Relaxed structures from a DFT study of Fe on Al's site in LaAlO3 (R-3c)

They can include metastable forms and reference structures, such as a clean host or a free molecule. Learned potentials proposed many of the starting structures, and made any amorphous part.

A periodic cell (Al39FeLa40O120, charge +2, atomic moments summing to 2.9 μB), relaxed in r2SCAN:
200
Lattice="-2.6844 -4.6495 13.1107 8.0532 7.7492 8.7405 -13.4219 1.5498 4.3702" pbc="T T T"
Fe 0 0 0
La -5.38 0.001 3.285
O -2.831 -0.007 3.261
La -0.001 0 3.327
O -1.257 2.175 3.251
O 1.41 2.451 3.257
Al -2.683 1.547 4.367
Al -8.056 1.551 4.369
O 2.833 3.104 5.449
La -2.69 -1.553 5.476
O -6.795 0.642 5.464
O -1.418 0.636 5.457
O -9.496 0.909 5.455
O -4.102 0.903 5.458
O 1.261 0.91 5.454
O -7.913 3.1 5.459
La -5.37 3.097 5.463
O -2.519 3.1 5.451
La -0.001 3.103 5.477
Al -10.701 -0.014 6.581
Al -5.369 -0.003 6.556
Al 0.001 0.001 6.559
Al -2.685 4.649 6.555
Al 2.678 4.646 6.552
O -6.633 -0.913 7.647
O -10.907 1.547 7.627
O -5.521 1.545 7.647
La -2.687 1.549 7.644
O -0.158 1.548 7.648
O -9.322 3.738 7.64
O -3.946 3.732 7.639
O 1.418 3.74 7.643
O -6.633 4.002 7.645
O -1.265 4.01 7.648
O 4.102 4 7.643
La 5.315 6.176 7.632
O -1.261 -0.917 7.653
O -9.31 -0.639 7.651
O -3.949 -0.648 7.655
La -8.037 1.552 7.655
Al -2.682 -1.553 8.746
Al -8.053 -1.55 8.74
Al -10.741 3.1 8.735
Al -5.364 3.096 8.735
Al 0.001 3.101 8.739
O -13.267 0.004 9.824
La -10.733 0 9.845
O -7.894 0.001 9.832
La -5.37 0.006 9.825
O -2.527 -0.007 9.84
La 0.006 0.019 9.827
O -9.474 2.192 9.825
O -4.101 2.187 9.828
O 1.27 2.196 9.829
O -6.784 2.457 9.833
O -1.415 2.456 9.835
La -8.059 4.641 9.828
O -5.204 4.642 9.823
La -2.671 4.641 9.82
La 2.672 4.639 9.834
O 0.152 4.65 9.833
O -1.42 6.847 9.836
O 3.971 6.842 9.831
O 1.274 7.106 9.836
O 6.655 7.166 9.812
O -1.421 -2.471 9.854
O -4.099 -2.204 9.855
Al -8.051 1.548 10.924
Al -2.685 1.556 10.922
Al 2.684 1.55 10.926
Al -5.363 6.158 10.897
Al 0.007 6.197 10.923
Al 5.335 6.172 10.954
O -3.895 -3.731 12.046
O -5.509 -1.568 12.023
O -0.168 -1.574 12.031
O -10.89 -1.548 12.019
La -8.063 -1.54 12.016
La -2.677 -1.492 12.004
O -9.317 0.643 12.013
O -3.952 0.646 12.017
O 1.411 0.63 12.01
O -12 0.912 12.013
O -6.632 0.9 12.019
O -1.274 0.899 12.023
La -10.734 3.101 12.018
O -8.201 3.101 12.017
La -5.369 3.085 12.015
O -2.842 3.107 12.014
La -0.002 3.1 12.019
O 2.521 3.092 12.024
O -6.625 5.305 12.016
O -1.276 5.303 12.016
O 4.098 5.274 12.02
O -3.964 5.578 12.025
O 1.416 5.554 12.021
La -2.638 7.716 12
O -0.15 7.75 12.017
O -5.565 7.79 12.049
Al -10.734 0.007 13.109
Al -5.366 -0.002 13.113
Al -0.001 0 13.112
Al -8.052 4.65 13.109
Al 2.681 4.643 13.113
Al -2.687 4.652 13.109
O -7.903 -3.1 14.204
La -5.415 -3.066 14.221
O -2.489 -3.14 14.173
O -9.469 -0.904 14.201
O -4.089 -0.928 14.196
O -6.778 -0.653 14.206
O -1.427 -0.655 14.205
O -12.151 -0.625 14.201
O -5.211 1.543 14.207
O 0.147 1.549 14.205
La 2.679 1.55 14.203
O -10.574 1.558 14.197
La -8.052 1.55 14.202
La -2.685 1.565 14.207
O 3.947 3.737 14.208
O -6.78 3.75 14.199
O -1.421 3.75 14.202
O -9.464 4.02 14.212
O -4.101 4.003 14.204
O 1.264 4.007 14.209
La -5.376 6.141 14.217
O -7.885 6.223 14.19
O -2.543 6.218 14.198
La 0.011 6.189 14.205
O 2.837 6.198 14.202
O -4.159 8.381 14.176
Al -13.388 -1.523 15.268
Al -8.06 -1.547 15.298
Al -2.69 -1.508 15.325
Al -5.369 3.093 15.299
Al -0.002 3.101 15.297
O -14.707 -2.516 16.41
O -9.327 -2.456 16.387
O -12.024 -2.192 16.39
O -6.634 -2.197 16.385
La -10.726 0.011 16.387
O -8.206 -0.001 16.389
La -5.383 0.01 16.401
O -2.85 0.007 16.399
La 0.007 0.01 16.396
O -6.638 2.194 16.386
O -1.268 2.193 16.388
O -9.323 2.454 16.392
O -3.953 2.463 16.393
O 1.421 2.458 16.397
La -8.058 4.63 16.395
La -2.683 4.644 16.395
O -0.159 4.649 16.39
O 5.214 4.645 16.397
O -5.526 4.656 16.381
La 2.679 4.651 16.376
O -3.954 6.853 16.366
O -6.632 7.121 16.368
Al -8.054 1.549 17.482
Al -2.689 1.554 17.485
Al 2.688 1.55 17.487
Al -5.371 6.202 17.475
La -13.368 -1.527 18.59
O -6.788 0.639 18.573
O -1.42 0.648 18.576
O -12.155 0.65 18.579
O -9.471 0.91 18.578
O -4.107 0.918 18.582
O 1.27 0.912 18.582
O -7.896 3.101 18.574
La -5.367 3.101 18.577
O -2.532 3.105 18.575
La -0.017 3.097 18.566
O 2.854 3.103 18.595
O -4.104 5.298 18.567
O 1.257 5.289 18.57
O -6.792 5.566 18.569
O -1.42 5.562 18.574
Al 2.648 4.663 19.641
Al -10.731 0.004 19.669
Al -8.054 4.649 19.662
Al -2.684 4.653 19.665
La -8.051 1.545 20.745
La -5.362 6.201 20.745
O -10.886 1.546 20.772
O -0.141 1.55 20.762
O -5.533 1.55 20.77
La -2.685 1.553 20.757
O -9.314 3.739 20.768
O -3.952 3.748 20.763
O 1.443 3.741 20.767
O -6.635 4.013 20.765
O -1.258 4.008 20.758
Al -5.37 3.103 21.855
Al 0.003 3.099 21.853
La -8.053 4.65 22.895
La -2.672 4.648 22.936
O -9.463 2.199 22.965
O -6.796 2.474 22.97
O -5.222 4.657 22.96

A periodic cell (Al15FeLa16O48, atomic moments summing to 4.8 μB), relaxed in r2SCAN:
80
Lattice="-5.3688 3.0997 8.7405 -5.3688 -3.0997 -8.7405 0 -6.1993 8.7405" pbc="T T T"
La -5.386 -3.102 -5.449
Al -2.695 -1.557 -4.371
O -5.385 -4.582 -3.383
O -4.147 -2.201 -3.319
O -6.826 -2.319 -3.139
Al -5.379 -3.107 -2.187
O -3.931 -3.892 -1.235
La -5.381 -6.192 -1.095
O -6.612 -4.016 -1.058
La -8.053 -1.576 -1.1
La -2.698 -1.559 -1.096
O -5.372 -1.63 -0.994
Al -2.695 -4.655 0
Al -5.379 -0.007 0
Fe -0.009 -0.008 0.001
O -5.382 -7.601 0.987
O -8.076 -3.031 0.98
O -2.69 -3.025 0.978
O -6.854 -0.635 1.033
O -4.14 -5.265 1.072
La -5.376 -3.104 1.083
O -1.552 -0.623 1.073
O -6.833 -5.394 1.244
O -9.508 -0.8 1.319
O -4.186 -0.788 1.258
Al -5.38 -6.182 2.197
Al -8.049 -1.569 2.2
Al -2.715 -1.565 2.198
O -3.929 -7.003 3.131
O -6.592 -2.347 3.115
O -1.22 -2.332 3.117
O -6.613 -7.129 3.309
La -8.064 -4.657 3.274
La -2.692 -4.666 3.274
O -9.266 -2.491 3.35
O -3.909 -2.497 3.326
La -5.385 0.002 3.28
O -5.378 -4.741 3.405
O -8.034 -0.091 3.398
O -2.706 -0.093 3.403
Al -5.379 -3.107 4.37
Al -0.011 -3.109 4.37
Al -2.693 1.543 4.368
O -8.051 -6.123 5.337
O -2.724 -6.125 5.342
O -5.381 -1.474 5.337
O -6.849 -3.719 5.414
O -1.493 -3.722 5.391
O -4.142 0.914 5.427
La -5.375 -6.212 5.462
La -8.067 -1.55 5.469
La -2.7 -1.56 5.461
O -9.538 -3.883 5.623
O -4.169 -3.869 5.627
O -6.83 0.789 5.606
Al -8.043 -4.648 6.541
Al -2.711 -4.647 6.538
Al -5.379 -0.03 6.54
O -1.251 -5.413 7.422
O -6.572 -5.424 7.483
O -3.926 -0.817 7.496
O -9.205 -5.589 7.663
O -3.903 -5.579 7.708
La -5.383 -3.106 7.654
O -6.617 -0.945 7.669
O -8.068 -3.187 7.763
O -2.681 -3.186 7.759
O -5.378 1.385 7.752
Al -2.695 -1.558 8.739
O -5.384 -4.582 9.73
La -8.064 -4.655 9.835
La -2.705 -4.642 9.838
O -4.146 -2.199 9.795
La -5.375 -0.017 9.836
O -6.827 -2.321 9.972
Al -5.38 -3.107 10.925
O -3.932 -3.897 11.877
O -6.614 -4.012 12.056
O -5.376 -1.633 12.12
La -5.372 -3.108 14.189

A periodic cell (Al39FeLa40O120, atomic moments summing to 4.8 μB), relaxed in r2SCAN:
200
Lattice="-2.6844 -4.6495 13.1107 8.0532 7.7492 8.7405 -13.4219 1.5498 4.3702" pbc="T T T"
Fe -0.001 0 0
O 1.449 2.411 3.217
La -5.368 -0.001 3.28
La 0.005 -0.001 3.29
O -1.24 2.158 3.289
O -2.821 -0.045 3.355
Al -8.052 1.553 4.368
Al -2.688 1.552 4.372
O -9.503 0.943 5.446
O 1.235 0.936 5.449
O -2.563 3.14 5.409
O 2.796 3.143 5.408
La -2.689 -1.547 5.464
O -6.822 0.688 5.537
O -1.45 0.684 5.529
O -4.137 0.953 5.456
La -5.375 3.106 5.461
La -0.002 3.103 5.468
Al -10.719 -0.013 6.574
Al -5.369 0.002 6.556
Al -0.001 0.001 6.558
Al -2.685 4.649 6.556
Al 2.683 4.649 6.555
O -9.274 -0.697 7.567
O -3.912 -0.681 7.565
La -2.685 1.548 7.644
La -8.051 1.55 7.648
O -6.61 3.954 7.579
O -1.241 3.963 7.587
O 4.128 3.958 7.583
La 5.363 6.188 7.648
O -6.599 -0.942 7.665
O -1.236 -0.937 7.663
O -10.832 1.504 7.724
O -5.484 1.508 7.711
O -0.12 1.514 7.7
O -9.294 3.714 7.657
O -3.928 3.71 7.652
O 1.44 3.714 7.655
O 2.572 6.159 7.701
Al -8.054 -1.55 8.74
Al -2.689 -1.546 8.736
Al -10.736 3.103 8.745
Al -5.37 3.1 8.738
Al -0.001 3.1 8.74
O -4.154 -2.142 9.794
O -13.307 0.04 9.779
La -10.74 0.007 9.842
O -7.951 0.048 9.769
La -5.377 0.011 9.83
O -2.577 0.044 9.773
La -0.007 0.008 9.83
O -6.813 2.491 9.827
O -1.441 2.483 9.824
La -2.683 4.647 9.826
La 2.679 4.649 9.83
La -8.059 4.653 9.834
O -5.254 4.692 9.759
O 0.117 4.685 9.781
O 1.225 7.139 9.812
O -1.457 -2.412 9.904
O -4.127 2.249 9.901
O 1.241 2.234 9.892
O -9.499 2.253 9.91
O -1.453 6.88 9.903
O 3.889 6.871 9.914
O 6.529 7.149 9.854
Al -5.388 -3.086 10.906
Al 2.684 1.549 10.926
Al -8.057 1.553 10.928
Al -2.684 1.551 10.925
Al -5.371 6.173 10.91
Al 0.001 6.197 10.923
Al 5.346 6.192 10.941
O -3.942 -3.752 11.88
O -6.613 0.856 11.947
O -1.241 0.851 11.945
O -3.916 5.486 11.939
O 1.451 5.514 11.949
La -8.057 -1.549 12.021
La -2.683 -1.539 12.011
O -9.296 0.607 12.027
O -3.928 0.615 12.026
O 1.443 0.612 12.024
O -11.973 0.869 11.95
La -10.734 3.099 12.021
La -5.367 3.089 12.02
La 0.001 3.093 12.017
O -6.615 5.231 12.012
O 4.133 5.246 12.034
O -1.235 5.261 12.03
La -2.671 7.732 12.011
O -10.857 -1.591 12.075
O -5.485 -1.586 12.078
O -0.115 -1.591 12.08
O -8.174 3.05 12.088
O -2.787 3.052 12.082
O 2.562 3.061 12.072
O -5.496 7.632 12.063
O -0.113 7.71 12.072
Al -10.739 0.002 13.11
Al -5.374 0.005 13.111
Al -0.001 0.004 13.11
Al -8.053 4.646 13.112
Al -2.68 4.645 13.111
Al 2.685 4.648 13.111
O -7.94 -3.061 14.149
O -10.615 1.589 14.149
O -5.265 1.596 14.141
O 0.118 1.601 14.131
O -7.936 6.239 14.144
O -2.569 6.237 14.142
O 2.799 6.242 14.144
La -5.383 -3.081 14.208
O -2.556 -2.983 14.159
O -12.187 -0.597 14.187
O -6.819 -0.612 14.191
O -1.439 -0.581 14.209
La -8.054 1.557 14.204
La -2.687 1.561 14.203
La 2.68 1.552 14.201
O -9.497 4.037 14.198
O -4.126 4.035 14.195
O 1.241 4.043 14.193
La -5.37 6.19 14.21
La 0.001 6.2 14.199
O -9.506 -0.867 14.271
O -4.137 -0.837 14.281
O -6.812 3.797 14.275
O -1.442 3.796 14.275
O 3.918 3.782 14.272
O -4.112 8.402 14.341
Al -13.4 -1.543 15.28
Al -8.056 -1.548 15.297
Al -2.683 -1.523 15.311
Al -5.37 3.099 15.296
Al 0.002 3.098 15.293
O -11.943 -2.224 16.304
O -6.601 -2.228 16.32
O -9.294 2.415 16.329
O -3.927 2.403 16.322
O 1.444 2.395 16.311
O -6.596 7.064 16.319
O -14.584 -2.499 16.367
O -9.279 -2.49 16.409
La -10.732 0 16.39
O -8.171 -0.035 16.44
La -5.37 0.003 16.395
La 0.005 -0.002 16.387
O -6.612 2.166 16.398
O -1.241 2.159 16.393
La -8.047 4.641 16.392
O -5.48 4.608 16.446
La -2.677 4.639 16.393
La 2.684 4.643 16.382
O 5.255 4.608 16.444
O -3.9 6.792 16.428
O -2.802 -0.041 16.46
O -0.104 4.601 16.453
Al -8.053 1.55 17.481
Al -2.683 1.55 17.483
Al 2.682 1.547 17.476
Al -5.365 6.196 17.485
O -10.628 -1.509 18.518
O -7.935 3.136 18.521
O -2.567 3.14 18.513
O 2.778 3.146 18.497
La -13.417 -1.539 18.575
O -12.182 0.694 18.639
O -6.813 0.685 18.634
O -1.444 0.694 18.641
O -9.494 0.936 18.566
O -4.126 0.94 18.57
O 1.24 0.936 18.564
La -5.369 3.101 18.578
La -0.002 3.101 18.573
O -6.818 5.587 18.558
O -1.456 5.592 18.556
O -4.143 5.328 18.654
O 1.219 5.348 18.654
Al -10.737 0 19.666
Al -8.053 4.648 19.663
Al -2.686 4.647 19.665
O -6.604 3.964 20.691
O -1.232 3.964 20.686
O -10.848 1.505 20.815
La -8.053 1.547 20.753
O -5.491 1.509 20.814
La -2.681 1.543 20.761
O -9.289 3.714 20.772
O -3.917 3.697 20.766
O 1.448 3.706 20.775
La -5.367 6.197 20.755
Al -5.367 3.098 21.848
Al -0.003 3.097 21.852
O -6.814 2.492 22.933
La -8.058 4.652 22.932
O -5.235 4.697 22.864
La -2.687 4.65 22.939
O -9.503 2.24 23.006

A periodic cell (Al15FeLa16O48, charge +2, net moment 3 μB), relaxed in HSE06:
80
Lattice="-5.3688 3.0997 8.7405 -5.3688 -3.0997 -8.7405 0 -6.1993 8.7405" pbc="T T T"
La -5.37 -3.098 -5.419
Al -2.685 -1.55 -4.369
O -5.204 -4.641 -3.29
O -6.786 -2.452 -3.279
O -4.097 -2.177 -3.263
Al -5.369 -3.1 -2.187
La -5.36 -6.141 -1.107
O -6.65 -4.01 -1.108
O -3.96 -3.759 -1.092
La -8.01 -1.587 -1.105
O -5.519 -1.56 -1.078
La -2.742 -1.57 -1.106
Al -2.685 -4.65 0.001
Al -5.37 0 0.001
Fe -0.001 0 0.001
O -5.154 -7.8 1.044
O -6.773 -5.574 1.079
O -4.106 -5.28 1.116
O -7.89 -3.081 1.086
La -5.371 -3.101 1.102
O -2.505 -3.066 1.065
O -9.547 -0.918 1.056
O -4.094 -0.906 1.1
O -6.808 -0.627 1.096
O -1.388 -0.547 1.078
Al -5.377 -6.157 2.216
Al -8.014 -1.565 2.215
Al -2.718 -1.579 2.213
O -6.632 -7.132 3.247
O -3.961 -6.843 3.271
O -5.561 -4.654 3.298
La -2.685 -4.657 3.282
La -8.059 -4.644 3.282
O -9.319 -2.469 3.254
O -3.949 -2.5 3.265
O -6.619 -2.178 3.283
O -1.262 -2.181 3.262
O -8.234 -0.012 3.274
La -5.362 0.003 3.28
O -2.848 -0.018 3.283
Al -5.37 -3.1 4.371
Al -0.001 -3.1 4.371
Al -2.685 1.55 4.371
O -5.178 -1.546 5.445
O -7.891 -6.182 5.46
La -5.377 -6.203 5.462
O -2.505 -6.188 5.469
O -9.477 -4.019 5.48
O -4.12 -4.022 5.459
O -6.79 -3.7 5.477
O -1.42 -3.732 5.488
La -2.68 -1.556 5.46
La -8.054 -1.543 5.46
O -6.778 0.643 5.471
O -4.107 0.932 5.495
Al -8.022 -4.621 6.529
Al -2.725 -4.635 6.527
Al -5.362 -0.043 6.527
O -3.931 -5.573 7.646
O -6.646 -5.294 7.642
La -5.368 -3.099 7.641
O -6.633 -0.92 7.627
O -9.352 -5.653 7.664
O -1.192 -5.282 7.686
O -8.235 -3.134 7.677
O -2.849 -3.119 7.657
O -3.966 -0.625 7.663
O -5.586 1.6 7.699
Al -2.685 -1.55 8.742
La -7.997 -4.63 9.848
O -5.221 -4.64 9.821
La -2.73 -4.612 9.848
O -6.78 -2.441 9.834
La -5.379 -0.059 9.85
O -4.09 -2.19 9.851
Al -5.37 -3.1 10.929
O -6.642 -4.023 12.006
O -3.954 -3.748 12.021
O -5.535 -1.559 12.032
La -5.369 -3.103 14.161

A periodic cell (Al15FeLa16O48, charge +1, net moment 2 μB), relaxed in HSE06 with forces of up to 0.13 eV/Å left:
80
Lattice="-5.3688 3.0997 8.7405 -5.3688 -3.0997 -8.7405 0 -6.1993 8.7405" pbc="T T T"
La -5.366 -3.094 -5.446
Al -2.685 -1.55 -4.369
O -5.191 -4.644 -3.286
O -6.793 -2.465 -3.28
O -4.106 -2.166 -3.265
Al -5.369 -3.1 -2.186
La -5.372 -6.173 -1.094
O -6.637 -4.025 -1.104
O -3.948 -3.738 -1.091
La -8.033 -1.576 -1.093
O -5.544 -1.558 -1.082
La -2.713 -1.56 -1.105
Al -2.685 -4.65 0.001
Al -5.37 0 0.001
Fe -0.001 0 0.001
O -5.154 -7.761 1.088
O -6.786 -5.577 1.084
O -4.11 -5.261 1.113
O -7.87 -3.092 1.091
La -5.367 -3.097 1.099
O -2.488 -3.072 1.071
O -9.502 -0.948 1.077
O -4.091 -0.916 1.089
O -6.798 -0.619 1.104
O -1.39 -0.565 1.075
Al -5.373 -6.172 2.205
Al -8.03 -1.559 2.204
Al -2.706 -1.571 2.204
O -6.628 -7.129 3.265
O -3.949 -6.825 3.281
La -8.058 -4.651 3.281
La -2.685 -4.655 3.281
O -5.566 -4.65 3.291
O -9.306 -2.485 3.27
O -3.941 -2.499 3.268
O -6.619 -2.171 3.286
O -1.252 -2.168 3.26
O -8.241 -0.008 3.28
La -5.364 -0.001 3.28
O -2.853 -0.01 3.27
Al -5.37 -3.1 4.371
Al -0.001 -3.1 4.371
Al -2.685 1.55 4.371
O -7.886 -6.19 5.472
La -5.375 -6.199 5.462
O -2.498 -6.192 5.463
O -9.488 -4.032 5.482
O -4.121 -4.029 5.457
O -6.797 -3.702 5.474
O -1.433 -3.715 5.472
O -5.173 -1.55 5.451
La -8.054 -1.545 5.461
La -2.681 -1.548 5.461
O -6.79 0.625 5.461
O -4.111 0.929 5.478
Al -8.033 -4.629 6.538
Al -2.709 -4.641 6.538
Al -5.366 -0.027 6.538
O -3.942 -5.581 7.638
La -5.372 -3.102 7.643
O -6.629 -0.939 7.629
O -9.35 -5.634 7.667
O -6.648 -5.284 7.653
O -1.237 -5.252 7.665
O -8.251 -3.128 7.671
O -2.869 -3.108 7.651
O -3.953 -0.623 7.658
O -5.585 1.561 7.654
Al -2.685 -1.55 8.741
La -8.027 -4.641 9.848
O -5.196 -4.642 9.824
La -2.706 -4.624 9.835
O -6.791 -2.463 9.833
O -4.102 -2.175 9.846
La -5.367 -0.026 9.837
Al -5.37 -3.1 10.929
O -6.633 -4.034 12.007
O -3.946 -3.735 12.022
O -5.548 -1.556 12.029
La -5.373 -3.107 14.188

A periodic cell (Al15FeLa16O48, net moment 5 μB), relaxed in HSE06:
80
Lattice="-5.3688 3.0997 8.7405 -5.3688 -3.0997 -8.7405 0 -6.1993 8.7405" pbc="T T T"
La -5.371 -3.099 -5.459
Al -2.685 -1.55 -4.369
O -5.188 -4.638 -3.288
O -6.792 -2.468 -3.277
O -4.106 -2.163 -3.258
Al -5.369 -3.1 -2.186
La -5.368 -6.18 -1.094
O -6.632 -4.036 -1.11
O -3.948 -3.731 -1.091
La -8.039 -1.561 -1.091
O -5.552 -1.562 -1.08
La -2.703 -1.558 -1.092
Al -2.686 -4.65 0.001
Al -5.37 0 0.001
Fe -0.001 -0.001 0.001
O -5.122 -7.687 1.116
O -6.794 -5.589 1.076
O -4.104 -5.226 1.127
O -7.839 -3.11 1.098
La -5.367 -3.102 1.101
O -2.484 -3.079 1.065
O -9.466 -1.001 1.127
O -4.142 -0.935 1.11
O -6.808 -0.602 1.094
O -1.499 -0.581 1.146
Al -5.366 -6.181 2.199
Al -8.04 -1.563 2.199
Al -2.703 -1.556 2.199
O -6.633 -7.159 3.249
O -3.944 -6.797 3.312
La -8.058 -4.654 3.281
O -5.587 -4.656 3.292
La -2.679 -4.651 3.281
O -9.288 -2.509 3.295
O -3.932 -2.518 3.266
O -6.609 -2.152 3.282
O -1.241 -2.17 3.265
O -8.257 -0.001 3.279
La -5.369 0.007 3.28
O -2.898 -0.025 3.323
Al -5.369 -3.1 4.371
Al -0.001 -3.1 4.371
Al -2.685 1.55 4.371
O -7.841 -6.175 5.419
O -1.451 -3.691 5.448
O -6.796 0.597 5.43
La -5.37 -6.206 5.462
O -2.482 -6.199 5.463
O -9.498 -4.03 5.477
O -4.13 -4.049 5.46
O -6.807 -3.681 5.476
La -8.061 -1.548 5.461
O -5.153 -1.543 5.451
La -2.682 -1.546 5.461
O -4.106 0.958 5.494
Al -8.037 -4.644 6.543
Al -2.7 -4.637 6.543
Al -5.374 -0.019 6.544
O -9.241 -5.618 7.596
O -3.931 -5.599 7.648
O -6.597 -5.264 7.632
O -1.273 -5.199 7.615
La -5.37 -3.099 7.641
O -2.899 -3.09 7.644
O -6.635 -0.975 7.616
O -5.617 1.488 7.627
O -8.254 -3.121 7.678
O -3.945 -0.611 7.667
Al -2.685 -1.55 8.741
La -8.035 -4.642 9.835
O -5.187 -4.638 9.823
La -2.701 -4.638 9.833
O -6.791 -2.468 9.833
La -5.371 -0.019 9.836
O -4.107 -2.164 9.852
Al -5.37 -3.1 10.928
O -6.633 -4.036 12.001
O -3.948 -3.732 12.02
O -5.552 -1.562 12.031
La -5.368 -3.101 14.202

A periodic cell (Al15FeLa16O48, charge -2, net moment 3 μB), relaxed in HSE06:
80
Lattice="-5.3688 3.0997 8.7405 -5.3688 -3.0997 -8.7405 0 -6.1993 8.7405" pbc="T T T"
La -5.369 -3.089 -5.49
Al -2.685 -1.55 -4.369
O -6.689 -2.498 -3.421
O -5.197 -4.731 -3.157
O -4.012 -2.306 -3.242
Al -5.367 -3.1 -2.182
O -5.562 -1.479 -1.196
La -5.384 -6.231 -1.082
O -6.724 -3.894 -1.123
La -8.074 -1.539 -1.085
La -2.661 -1.535 -1.089
O -4.03 -3.689 -0.96
Al -2.685 -4.65 0.001
Al -5.37 0 0.001
Fe -0.001 0 0.001
O -6.705 -5.623 0.935
O -4.016 -0.947 0.949
O -9.277 -1.07 0.974
O -4.012 -5.361 1.14
La -5.359 -3.104 1.079
O -6.661 -0.76 1.149
O -7.817 -3.227 1.244
O -2.496 -3.179 1.197
O -1.383 -0.779 1.196
O -5.121 -7.743 1.32
Al -5.363 -6.171 2.211
Al -8.027 -1.571 2.203
Al -2.701 -1.56 2.201
O -5.582 -4.559 3.164
O -4.053 -2.352 3.234
O -8.258 0.096 3.153
O -2.882 0.073 3.189
O -6.74 -6.987 3.252
La -8.07 -4.661 3.275
La -2.666 -4.648 3.271
O -9.408 -2.347 3.263
La -5.372 0.011 3.265
O -1.366 -2.161 3.434
O -6.726 -2.132 3.445
O -4.03 -6.739 3.476
Al -5.37 -3.1 4.371
Al -0.001 -3.1 4.371
Al -2.685 1.55 4.371
O -4.013 -4.068 5.298
O -9.374 -4.038 5.308
O -6.709 0.539 5.267
La -5.367 -6.211 5.477
O -1.331 -3.853 5.479
O -6.686 -3.848 5.508
La -8.073 -1.552 5.471
La -2.67 -1.539 5.467
O -4 0.787 5.49
O -7.857 -6.273 5.554
O -2.481 -6.296 5.589
O -5.158 -1.64 5.579
Al -8.038 -4.64 6.541
Al -2.713 -4.629 6.54
Al -5.376 -0.029 6.532
O -5.618 1.544 7.422
O -9.357 -5.421 7.546
O -8.243 -3.021 7.545
O -2.922 -2.973 7.498
O -4.078 -5.44 7.594
O -6.727 -0.839 7.602
La -5.381 -3.096 7.663
O -6.723 -5.253 7.793
O -1.462 -5.13 7.768
O -4.034 -0.577 7.807
Al -2.685 -1.55 8.741
O -6.709 -2.511 9.703
La -8.078 -4.665 9.832
La -2.665 -4.661 9.828
La -5.355 0.031 9.825
O -5.178 -4.721 9.939
O -4.015 -2.306 9.865
Al -5.372 -3.099 10.924
O -5.543 -1.469 11.899
O -6.728 -3.894 11.985
O -4.051 -3.702 12.163
La -5.37 -3.11 14.232

A periodic cell (Al15FeLa16O48, charge +3), relaxed in HSE06:
80
Lattice="-5.3688 3.0997 8.7405 -5.3688 -3.0997 -8.7405 0 -6.1993 8.7405" pbc="T T T"
Fe -5.368 -3.099 -8.731
La -5.356 -3.092 -5.453
Al -5.367 -6.2 -4.36
Al -8.052 -1.55 -4.36
Al -2.683 -1.549 -4.36
O -5.222 -4.643 -3.276
O -6.781 -2.442 -3.264
O -4.092 -2.191 -3.255
Al -5.366 -3.097 -2.176
La -5.379 -6.175 -1.084
O -6.644 -4.005 -1.092
O -3.953 -3.757 -1.085
La -8.042 -1.56 -1.077
O -5.512 -1.557 -1.071
La -2.698 -1.545 -1.097
Al -8.053 -4.649 0.01
Al -2.684 -4.649 0.011
Al -5.368 0 0.01
O -5.19 -7.779 1.085
O -6.774 -5.562 1.091
O -4.102 -5.29 1.115
O -7.897 -3.091 1.1
La -5.378 -3.1 1.113
O -2.519 -3.075 1.08
O -9.498 -0.916 1.086
O -4.086 -0.894 1.107
O -6.787 -0.641 1.108
O -1.386 -0.59 1.093
Al -5.374 -6.182 2.21
Al -8.032 -1.554 2.21
Al -2.695 -1.56 2.208
O -6.64 -7.116 3.268
O -3.964 -6.847 3.29
O -5.539 -4.651 3.295
La -2.687 -4.653 3.301
La -8.053 -4.645 3.287
O -9.315 -2.46 3.282
O -3.948 -2.475 3.275
O -6.629 -2.188 3.292
O -1.258 -2.198 3.266
O -8.213 -0.004 3.287
La -5.364 0.007 3.296
O -2.829 -0.014 3.293
Al -5.368 -3.1 4.379
O -7.907 -6.183 5.466
La -5.372 -6.204 5.466
O -2.521 -6.194 5.473
O -9.478 -4 5.497
O -4.105 -4.011 5.465
O -6.788 -3.722 5.485
O -1.421 -3.739 5.48
La -2.685 -1.553 5.474
La -8.05 -1.546 5.456
O -5.198 -1.549 5.465
O -6.771 0.648 5.471
O -4.096 0.916 5.492
Al -8.041 -4.638 6.552
Al -2.705 -4.644 6.552
Al -5.361 -0.017 6.551
La -5.355 -3.1 7.646
O -6.634 -0.909 7.646
O -9.348 -5.612 7.669
O -3.95 -5.56 7.651
O -6.651 -5.306 7.654
O -1.24 -5.281 7.677
O -8.216 -3.124 7.681
O -2.841 -3.105 7.66
O -3.963 -0.635 7.672
O -5.547 1.581 7.675
O -5.224 -4.641 9.831
La -2.692 -4.64 9.834
O -6.782 -2.442 9.844
La -5.358 -0.025 9.846
La -8.037 -4.651 9.862
O -4.093 -2.193 9.854
Al -5.37 -3.102 10.937
O -6.643 -4.009 12.017
O -3.956 -3.757 12.026
O -5.516 -1.556 12.039
La -5.377 -3.107 14.214
